MgPbZnS$_{3}$ (space group P3m1) was studied in PW91, where its calculated E$_{g}$ equals 0.7 eV.

Pd$_{2}$AuIn (space group Fm$\bar{3}$m) was studied in DFT (PBE), where its calculated E$_{g}$ equals 0.0 eV.

Within DFT-LDA, Na$_{4}$HgP$_{2}$ (space group R$\bar{3}$m) is found to have a calculated E$_{g}$ of 0.9 eV.

Sr$_{2}$AlBiO$_{6}$ (space group Fm$\bar{3}$m) (keeping the Sr$_{2}$FeBiO$_{6}$ lattice) was studied in LAK (remark: doubtful: so small a gap may close between the k-points), where its calculated E$_{g}$ equals 0.1 eV.

Within revPBE+D3, InAlO$_{3}$ (space group Pm$\bar{3}$m) is found to have a calculated E$_{g}$ of 0.0 eV.

Nb$_{3}$ZrN$_{4}$ (space group C2/m) was studied in TPSS, where its calculated E$_{g}$ equals 0.0 eV.

wurtzite AlP (space group P63mc) (+1% biaxial strain in the (0001) plane) was studied in revPBE+D3(BJ), where its calculated E$_{g}$ equals 2.0 eV. Experimentally, unstrained AlP (F-43m) has a band gap of 2.45 eV (300 K, indirect absorption edge).

Within RPBE, Li$_{2}$BaGa$_{2}$ (space group I4/mmm) is found to have a calculated E$_{g}$ of 0.0 eV.

Li$_{2}$TaNbO$_{6}$ (space group C2) (biaxial ε$_{∥}$ = -1.5%, (001) plane) was studied in HSE06@PBE, where its calculated E$_{g}$ equals 5.7 eV.

Within HSE06@PBE, potassium hexabromoselenate (space group Fm$\bar{3}$m) is found to have a calculated E$_{g}$ of 2.4 eV.

MoReS$_{4}$ (space group Pmma) was studied in r2SCAN meta-GGA, where its calculated E$_{g}$ equals 0.0 eV.

Within DFT (PBE), In$_{2}$Al$_{5}$BN$_{8}$ (space group P3m1) (at 4.5 GPa) (remark: doubtful) is found to have a calculated E$_{g}$ of 1.0 eV.

Within HSE06@PBE, ordered In$_{1.5}$Ga$_{0.5}$O$_{3}$ (space group R3) is found to have a calculated E$_{g}$ of 3.0 eV.

TaSbO$_{5}$ (space group Amm2) (ε = -2.4% along [010], all other strain components zero) was studied in DFT (PBEsol), where its calculated E$_{g}$ equals 1.5 eV.

Within PBE+D3(BJ), ordered In$_{0.8}$Ga$_{0.2}$P (space group Imm2) is found to have a calculated E$_{g}$ of 0.8 eV. When In0.8Ga0.2P (alloy, F-43m) is measured, the band gap is 1.54 eV (single crystal, 300 K, direct, absorption).

Within DFT (PBE), Os (space group P63/mmc) (at 2 GPa) is found to have a calculated E$_{g}$ of 0.0 eV. In experiments on Os (P63/mmc) at ambient pressure, the band gap is 0 eV (a metal, no gap).

Within DFT-LDA, Mg$_{2}$Cd$_{3}$STe$_{4}$ (space group Cm) (ε = -2.4% along [010], all other strain components zero) is found to have a calculated E$_{g}$ of 1.0 eV.

ordered MoS$_{1.5}$Se$_{0.5}$ (space group P3m1) (-2% strain applied along the [0001] axis) was studied in GW (G0W0@PBE) (remark: doubtful), where its calculated E$_{g}$ equals 0.9 eV. In the lab, MoS1.5Se0.5 (alloy, P63/mmc) shows an optical gap of 1.79 eV (1 layer, photoluminescence).

A two-dimensional crystal of bismuth(III) telluride (biaxial strain ε$_{∥}$ = -1%) was studied in DFT (PBEsol), where its calculated E$_{g}$ equals 1.0 eV.

Sc$_{2}$InAlN$_{4}$ (space group R$\bar{3}$m) (R$\bar{3}$m ordering, 40% unlike pairs) was studied in DFT (PBE), where its calculated E$_{g}$ equals 1.4 eV.

Within HSE06 hybrid DFT, CuAu-I ordered In$_{0.5}$Ga$_{0.5}$As (space group P$\bar{4}$m2) (ε = +3% along [110], all other strain components zero) (remark: doubtful: the step to a band edge, which was taken from another method's bands, may not hold here) is found to have a calculated E$_{g}$ of 0.0 eV. Measurements on unstrained In0.5Ga0.5As (alloy, F-43m) find a band gap of 0.75 eV.

K2ZrMoO6 (space group P4/mmm) (at 6 GPa) was studied in PBE+U, where its calculated E$_{g}$ equals 0.0 eV.

WReS$_{4}$ (space group P$\bar{6}$m2) (at 6 GPa) was studied in DFT (PBE), where its calculated E$_{g}$ equals 0.0 eV.

Within DFT (PBE), NbZrSiO$_{6}$ (space group P3m1) is found to have a calculated E$_{g}$ of 0.0 eV.

In$_{2}$Ga$_{6}$Te$_{3}$Se$_{5}$ (space group P3m1) was studied in r2SCAN+D3(BJ), where its calculated E$_{g}$ equals 0.9 eV.

A two-dimensional crystal of TiTaS$_{2}$Te$_{2}$ (biaxial strain ε$_{∥}$ = +1%) was studied in DFT (PBEsol), where its calculated E$_{g}$ equals 0.0 eV.

AgZn$_{2}$InTe$_{4}$ (space group I$\bar{4}$2m) was studied in PBE+D3(BJ), where its calculated E$_{g}$ equals 0.6 eV.

Within DFT (PBEsol), PdIrGe (space group P4/nmm) is found to have a calculated E$_{g}$ of 0.0 eV.

Within HSE06 hybrid DFT, ScGaAl$_{2}$N$_{4}$ (space group P4mm) (-2% strain applied along the [100] axis) is found to have a calculated E$_{g}$ of 1.8 eV.

ordered Cd$_{0.2}$Hg$_{0.8}$Se (space group Imm2) was studied in r2SCAN+D3(BJ), where its calculated E$_{g}$ equals 0.0 eV.

Ti3MoS7Se (space group P3m1) was studied in GFN1-xTB (tight binding) (remark: doubtful: it relaxed to a cell whose proportions differ from the given one's by over 8%), where its calculated E$_{g}$ equals 0.0 eV.

Within DFT (PBE), Li$_{2}$SnN$_{2}$ (space group P$\bar{3}$m1) is found to have a calculated E$_{g}$ of 2.1 eV.